Calculated properties

| Compound | Space group | Case | Theory | Remark | Result | measured |
|---|---|---|---|---|---|---|
| Au | - | (001) plane strained biaxially by -2% | LDA | - | density of electronic states g(E) within roughly 0.2 eV on either side of the Fermi level 0.285 states/eV per atom; mean magnitude of the group velocity on the Fermi surface 13.39 10⁵ m/s; free-carrier plasma energy averaged over all directions 8.964 eV; intraband plasma frequency ω$_p$ (E ∥ ab) 8.962 eV; c-axis Drude plasma frequency 8.967 eV; ρ$_{0λ}$ averaged over transport directions 8.326 10⁻¹⁶ Ω m² | unstrained Au (Fm-3m): plasma energy 8.6 eV (Drude fit to optical data), plasma energy 8.83 eV (optical constants), plasma energy 9.1 eV (Drude plasma energy) |
| TiC2 | P6/mmm | - | LDA | - | density of electronic states g(E) within roughly 0.2 eV on either side of the Fermi level 0.347 states/eV per atom; mean magnitude of the group velocity on the Fermi surface 4.904 10⁵ m/s | - |
| AgPt | R$\bar{3}$m | same cell size and shape as PtCu | r²SCAN | - | density of electronic states g(E) within roughly 0.2 eV on either side of the Fermi level 0.333 states/eV per atom; mean magnitude of the group velocity on the Fermi surface 9.282 10⁵ m/s | - |
| HfTaCu2 | P-6m2 | on the lattice of TiTaCu2 | r²SCAN | - | density of electronic states g(E) within roughly 0.2 eV on either side of the Fermi level 0.638 states/eV per atom; mean magnitude of the group velocity on the Fermi surface 3.521 10⁵ m/s; free-carrier plasma energy averaged over all directions 4.732 eV; intraband plasma frequency ω$_p$ (E ∥ ab) 4.697 eV; c-axis Drude plasma frequency 4.801 eV; ρ$_{0λ}$ averaged over transport directions 11.85 10⁻¹⁶ Ω m² | - |
| NbHfC$_2$ | P4/mmm | - | GGA-PBEsol | - | density of electronic states g(E) within roughly 0.2 eV on either side of the Fermi level 0.297 states/eV per atom; mean magnitude of the group velocity on the Fermi surface 7.097 10⁵ m/s; Hill shear modulus 207.3 GPa; aggregate Young's modulus Y (VRH) 501.7 GPa; elastic constant C$_{11}$ 549.2 GPa; elastic constant C$_{12}$ 193.1 GPa | - |
| TaP | P-6m2 | - | rev-vdW-DF2 | - | density of electronic states g(E) within roughly 0.2 eV on either side of the Fermi level 0.146 states/eV per atom; free-carrier plasma energy averaged over all directions 2.071 eV; intraband plasma frequency ω$_p$ (E ∥ ab) 1.851 eV; c-axis Drude plasma frequency 2.452 eV; ρ$_{0λ}$ averaged over transport directions 52.54 10⁻¹⁶ Ω m²; basal-plane resistivity scaling figure of merit (ρ$_{0λ}$) 61.55 10⁻¹⁶ Ω m² | - |
| CsCl-type MgRh | Pm$\bar{3}$m | - | GGA-PBE | doubtful | density of electronic states g(E) within roughly 0.2 eV on either side of the Fermi level 0.687 states/eV per atom; mean magnitude of the group velocity on the Fermi surface 5.541 10⁵ m/s | - |
| 211 MAX phase AlNb$_2$C | - | uniaxial [0001] strain of +2.4% | GGA-PBE | - | density of electronic states g(E) within roughly 0.2 eV on either side of the Fermi level 0.411 states/eV per atom; E$_{strain}$ 5.689 meV atom⁻¹; uniaxial stress (tension positive) 5.378 GPa | - |
| TiCuAg$_2$ | P3m1 | - | LDA | - | density of electronic states g(E) within roughly 0.2 eV on either side of the Fermi level 0.555 states/eV per atom; mean magnitude of the group velocity on the Fermi surface 4.537 10⁵ m/s | - |
| In | I4/mmm | +3% uniaxial strain along [100] | GGA-PBEsol | - | density of electronic states g(E) within roughly 0.2 eV on either side of the Fermi level 0.445 states/eV per atom; mean magnitude of the group velocity on the Fermi surface 14.99 10⁵ m/s; free-carrier plasma energy averaged over all directions 10.74 eV; ρ$_{0λ}$ averaged over transport directions 6.898 10⁻¹⁶ Ω m²; uniaxial stress (tension positive) 0.442 GPa | unstrained In (I4/mmm): plasma energy 10.9 eV (unrestricted Drude plus two-Lorentz fit) |
| WNbSi$_4$ | Cmmm | - | GGA-PBEsol | - | density of electronic states g(E) within roughly 0.2 eV on either side of the Fermi level 0.256 states/eV per atom; Hill shear modulus 167.2 GPa; aggregate Young's modulus Y (VRH) 395.4 GPa; free-carrier plasma energy averaged over all directions 4.216 eV; ρ$_{0λ}$ averaged over transport directions 17.25 10⁻¹⁶ Ω m²; Poisson's ratio (Voigt–Reuss–Hill average) 0.182 | - |
| Ni3In2S2 | R-3m | - | RPBE | - | density of electronic states g(E) within roughly 0.2 eV on either side of the Fermi level 0.462 states/eV per atom | - |
| AgRhCu$_2$ | P3m1 | same cell size and shape as Ru$_2$RhAg | GGA-PBE | - | density of electronic states g(E) within roughly 0.2 eV on either side of the Fermi level 0.801 states/eV per atom; mean magnitude of the group velocity on the Fermi surface 3.863 10⁵ m/s | - |
| SnSc$_3$C | Pm$\bar{3}$m | - | MS2 | - | density of electronic states g(E) within roughly 0.2 eV on either side of the Fermi level 0.487 states/eV per atom | - |
| B2 TiRu | Pm$\bar{3}$m | - | GGA-PBEsol | - | density of electronic states g(E) within roughly 0.2 eV on either side of the Fermi level 0.254 states/eV per atom; mean magnitude of the group velocity on the Fermi surface 7.363 10⁵ m/s; Hill shear modulus 116.8 GPa; aggregate Young's modulus Y (VRH) 300.5 GPa; elastic constant C$_{11}$ 450.3 GPa; elastic constant C$_{12}$ 126.4 GPa | - |
| ε-ZrH$_2$ | I4/mmm | - | GGA-PBE | - | density of electronic states g(E) within roughly 0.2 eV on either side of the Fermi level 0.198 states/eV per atom; mean magnitude of the group velocity on the Fermi surface 4.428 10⁵ m/s; free-carrier plasma energy averaged over all directions 3.755 eV; intraband plasma frequency ω$_p$ (E ∥ ab) 3.695 eV; c-axis Drude plasma frequency 3.872 eV; ρ$_{0λ}$ averaged over transport directions 19.12 10⁻¹⁶ Ω m² | - |